## Pb4Sb6S13 in P1, no. 1, P = 1.5 GPa
HISS+SOC results
theoretical band gap: 1.57 eV

## CrFe5Cu2 in I4/mmm, no. 139
v2-sregTM results
remark: doubtful
theoretical band gap: 0.00 eV

## Sc2PtCu2 in I4/mmm, no. 139, -2.4% [110] uniaxial strain
DFT-PBEsol results
theoretical band gap: 0.00 eV

## MnPt3Ni4 in P4/mmm, no. 123, -1% (001) biaxial strain
PBEsol+DMFT results
remark: not the ground state
largest lasting magnetic moment of any d shell in the paramagnetic regime: 3.458 μ_B
maximum equal-time d-shell moment: 3.634 μ_B

## As4Te5 in P21/m, no. 11, P = 1.5 GPa
DFT (LDA) results
theoretical band gap: 0.42 eV

## Zr4HfSiN2 in P-6m2, +2.4% biaxial strain in the (0001) plane
r2SCAN+SOC results
DOS within ~0.2 eV of EF: 0.616 states/eV per atom
elastic strain energy: 16.55 meV/atom
mean in-plane stress σ∥ (positive = tensile): 6.290 GPa

## C6H4Br2O2Se in Pc
rVV10 results
remark: doubtful
conduction-band effective mass: 0.86 mₑ

## TiW2Mn in P4/nmm
DFT-PBEsol results
DOS within ~0.2 eV of EF: 0.572 states/eV per atom

## Ba2BiBr in R-3m
WC results
volume: 41.2 A^3/atom

## C2H7N3S2 in P-1, no. 2, P = 1 GPa
r2SCAN+D3(BJ) results
unit-cell parameter a: 4.562 Å
lattice constant b: 6.926 Å
unit cell dimension c: 8.415 Å
calculated density: 1.766 g cm⁻³
average nearest-neighbor distance ⟨dNN⟩: 1.191 Å
shortest N nearest-neighbour distance: 1.028 Å

## CaWSe4 in P2/c
r2SCAN0 results
theoretical minimum direct energy gap: 1.754 eV

## Nb2CrMo in P4/mmm, no. 123
rMS-RPBEl results
DOS within ~0.2 eV of EF: 0.751 states/eV per atom
⟨vF⟩: 6.231 10⁵ m/s

## VFePdNi in P2/m, no. 10, fixed MnFePdNi cell
DFT-PBEsol results
DOS within ~0.2 eV of EF: 1.009 states/eV per atom
⟨vF⟩: 2.682 10⁵ m/s
spin polarisation in the vicinity of the Fermi level: -12.14 %
Voigt–Reuss–Hill shear modulus: 90.03 GPa
E_Hill: 232.4 GPa
largest local spin magnetic moment μ_spin: 2.586 μ_B

## Cu2AlGaTe4 in Pc, no. 7
DFT-PBEsol results
volume: 26.8 A^3/atom

## Y2Co5P2 in P4/mmm, no. 123
DFT (LDA) results
net magnetization: 0.04 μB/atom

## Ta2RuGe2 in P4/mbm
PET-OMat-S (machine-learned potential) results
remark: without LO-TO splitting
highest Γ-point phonon frequency: 315 cm-1

## MgTi2Pt9 in P4/mmm
SevenNet-l3i5 (machine-learned potential) results
lowest zone-center optical phonon frequency (negative if imaginary): 53.38 cm-1

## RhAl2Cu2 in P4/m, -1.5% biaxial strain in the (001) plane
mBEEF results
remark: doubtful: it relaxed to a cell whose proportions differ from the given one's by over 8%
DOS within ~0.2 eV of EF: 0.345 states/eV per atom
elastic strain energy: 6.397 meV/atom
mean in-plane stress σ∥ (positive = tensile): -2.374 GPa

## ZnSn2O5 in C2/c, no. 15
rigid-ion Morse (force field) results
remark: without LO-TO splitting
highest Γ-point phonon frequency: 860 cm-1

## Ni5In2 in Cccm, no. 66, -3% (001) biaxial strain
PET-OMat-S (machine-learned potential) results
volume: 13.3 A^3/atom

## HgZn3Se2Te2 in Pmm2
DFT-PBEsol results
volume: 26.6 A^3/atom

## SnI2 in Pnma, no. 62
evGW@r2SCAN results
theoretical band gap: 3.13 eV
experimental value: SnI2 (C2/m): optical gap = 2.57 eV (the direct exciton band, at 13 K, by polarised reflectivity, on a single crystal)

## Be2Cd3Se3Te2 in R3m, no. 160
DFT-PBEsol results
E_form: -0.44 eV per atom

## WTe3Se8 in R-3m, no. 166
r2SCAN+rVV10 results
volume: 27.3 A^3/atom

## Sc2AsSe in Pmmn
DFT-PBEsol results
DOS within ~0.2 eV of EF: 0.380 states/eV per atom
Voigt–Reuss–Hill shear modulus: 57.00 GPa
E_Hill: 141.1 GPa
Poisson's ratio (Voigt–Reuss–Hill average): 0.238
polycrystalline P-wave velocity: 5.692 km/s
S-wave velocity of the polycrystalline material: 3.337 km/s

## C6H10Cl4N4Sn in P-1, no. 2
HSE06+D3(BJ) results
remark: doubtful: it includes the strain energy of another functional's geometry
E_form: -0.27 eV per atom

## HfCrRuAl in F-43m, no. 216, +2.4% (111) biaxial strain
PBEsol+DMFT results
largest lasting magnetic moment of any d shell in the paramagnetic regime: 3.162 μ_B
maximum equal-time d-shell moment: 3.445 μ_B

## Zr2CuAu3 in P4mm, no. 99
DFT-PBEsol results
volume: 17.5 A^3/atom

## FeAu3Cu in C2/c, no. 15
DFT-PBEsol results
calculated density: 15.74 g cm⁻³
average nearest-neighbor distance ⟨dNN⟩: 2.668 Å
unit-cell parameter a: 4.571 Å
lattice constant b: 14.50 Å
unit cell dimension c: 4.570 Å
lattice angle β of the conventional cell: 98.34 °

## CoAuCu4Sn6 in P-3m1, no. 164, P = 10 GPa
DFT-HSE06 results
theoretical band gap: 0.00 eV

## Co4V2Si3Ge in Amm2, no. 38
DFT (LDA) results
DOS within ~0.2 eV of EF: 0.898 states/eV per atom
largest local spin magnetic moment μ_spin: 0.001 μ_B
spin polarisation in the vicinity of the Fermi level: 17.95 %

## Zn2GeTiP4 in I-4
SevenNet-0 (machine-learned potential) results
lowest zone-center optical phonon frequency (negative if imaginary): 65.49 cm-1